{"formula": "tetragonal Nd₄Si₂O₇S₃", "sg": "I4₁/amd", "xc": "HSE", "remark": "4f levels left out", "theoretical energy gap [eV]": 3.61}
{"formula": "trigonal zirconium tantalum carbide Zr₃Ta₈C₇", "sg": "P3̄m1", "xc": "r²SCAN", "compression modulus [GPa]": 256}
{"formula": "hexagonal rubidium tantalum tungsten selenide RbTaW₂Se₆", "sg": "P6₃/mcm", "xc": "r²SCAN+rVV10", "cell volume per atom [Å3/atom]": 26.0}
{"formula": "hexagonal hafnium zirconium silicide Hf₃ZrSi₂", "sg": "P6̄2m", "xc": "r²SCAN", "ΔE_f [eV/atom]": -0.75}
{"formula": "trigonal hafnium mercury nitride Hf₅Hg₃N₃", "sg": "P3m1", "xc": "r²SCAN", "shear modulus [GPa]": 69, "Young's modulus [GPa]": 180}
{"formula": "hexagonal lanthanum oxide La₂O₃", "sg": "P6₃mc", "xc": "r²SCAN", "cell volume per atom [Å3/atom]": 16.5, "observed": "La2O3 (Ia-3): volume = 18.62 Å³/atom (diffraction)"}
{"formula": "rhombohedral NaLi₂Sr₈Cu₂Si₄Cl₅", "sg": "R3̄m", "xc": "r²SCAN+rVV10", "ΔE_f [eV/atom]": -1.27}
{"formula": "LiGdMgN2", "sg": "P3m1", "xc": "r²SCAN", "remark": "the magnetic order is undecided", "magnetic moment [μB/atom]": 1.40}
{"formula": "ScNiAs", "sg": "F-43m", "xc": "r²SCAN", "compression modulus [GPa]": 127}
{"formula": "tetragonal Ra₄CuAsS₃", "sg": "P4/nmm", "case": "neutral sulfur vacancy (VS), S-rich", "xc": "r²SCAN", "formation enthalpy [eV]": 4.98}
{"formula": "Pr5Si4", "sg": "P6/mmm", "case": "(11-20) surface", "xc": "r²SCAN", "surface formation energy [J m⁻²]": 1.17}
{"formula": "monoclinic Ca₄ScGaAl₂O₁₀", "sg": "P2₁/c", "xc": "HSE", "ΔE_f [eV/atom]": -3.01}
{"formula": "Li9B10C10", "sg": "R-3m", "xc": "r²SCAN+D4", "cell volume per atom [Å3/atom]": 7.6}
{"formula": "orthorhombic nickel rhodium germanide Ni₂RhGe₃", "sg": "Cmmm", "xc": "r²SCAN", "cell volume per atom [Å3/atom]": 14.8}
{"formula": "Pd3Ag2Au4", "sg": "P31m", "xc": "r²SCAN", "ΔE_f [eV/atom]": -0.08}
{"formula": "orthorhombic Pb₂GeO₆", "sg": "Pbcn", "xc": "HSE", "theoretical min. direct gap [eV]": 0.99}
{"formula": "Cu3Ga5Sb2S6", "sg": "I-43m", "xc": "r²SCAN", "magnetic moment [μB/atom]": 0.00}
{"formula": "rhombohedral MgNi₃Cu₂ intermetallic", "sg": "R3m", "case": "(101̄7) face", "xc": "r²SCAN", "surface formation energy [J m⁻²]": 1.75}
{"formula": "tetragonal copper zinc selenide Cu₅ZnSe₄", "sg": "P4̄", "xc": "r²SCAN", "ΔE_f [eV/atom]": -0.26}
{"formula": "triclinic AuGa₈Br₈Cl₇", "sg": "P1", "xc": "rev-vdW-DF2", "magnetic moment [μB/atom]": 0.00}
{"formula": "hexagonal lutetium beryllium aluminum boride LuBeAl₂₀B₄₁", "sg": "P6̄", "xc": "r²SCAN", "ΔE_f [eV/atom]": -0.06}
{"formula": "Ba2CaB2N4", "sg": "C2/m", "xc": "HSE", "theoretical energy gap [eV]": 3.22}
{"formula": "TiNi12In2Ga13", "sg": "F-43m", "xc": "r²SCAN+rVV10", "ΔE_f [eV/atom]": -0.36}
{"formula": "orthorhombic Hg₂CdSeS₂ (0 1 0)", "sg": "Imm2", "xc": "r²SCAN", "surface formation energy [J m⁻²]": 0.26}
{"formula": "(H3O)UO2(HSeO3)(SeO4)", "sg": "P21/c", "xc": "r²SCAN+D4", "ΔE_f [eV/atom]": -1.44}
{"formula": "Y5Ge3", "sg": "P63/mcm", "xc": "r²SCAN", "compression modulus [GPa]": 74}
{"formula": "triclinic Na₇Mg₈CdOF₂₃", "sg": "P1", "xc": "derived from HSE06, and from the study of self-trapping (r²SCAN+rVV10, with the carrier's self-interaction removed), with any spin-orbit correction", "theoretical energy gap, corrected for any spin-orbit coupling, minus the depth of the self-trapped hole (STH) state measured from the VBM [eV]": 1.82}
{"formula": "cubic Ge₆Si₃P₄S₁₂", "sg": "P4̄3m", "xc": "r²SCAN", "cell volume per atom [Å3/atom]": 50.4}
{"formula": "cubic ScNi₂Al intermetallic", "sg": "Fm3̄m", "xc": "r²SCAN", "theoretical density [g/cm^3]": 5.81, "decomposition energy ΔE_d (compound minus competing phases) [meV/atom]": -2, "energy of cohesion [eV/atom]": 4.84, "density of states at the Fermi level [per eV per atom]": 0.54}
{"formula": "SrLaSbS4", "sg": "Pnma", "xc": "a learned potential, on a structure that the potential relaxed and DFT didn't", "MLIP-relaxed volume (no DFT relaxation) [Å3/atom]": 24.64, "MLIP formation energy (MLIP-relaxed structure, no DFT relaxation) [eV/atom]": -1.723, "ML-potential decomposition energy (negative if stable, structure relaxed by the potential and not by DFT) [meV/atom]": 20}
{"formula": "TaIr3Pd2", "sg": "P4mm", "case": "(001) surface", "xc": "r²SCAN", "surface formation energy [J m⁻²]": 1.62}
{"formula": "trigonal La₈Ti₇TcSb₈O₄₈", "sg": "P312", "xc": "r²SCANh", "theoretical density [g/cm^3]": 5.58, "decomposition energy ΔE_d (compound minus competing phases) [meV/atom]": 5}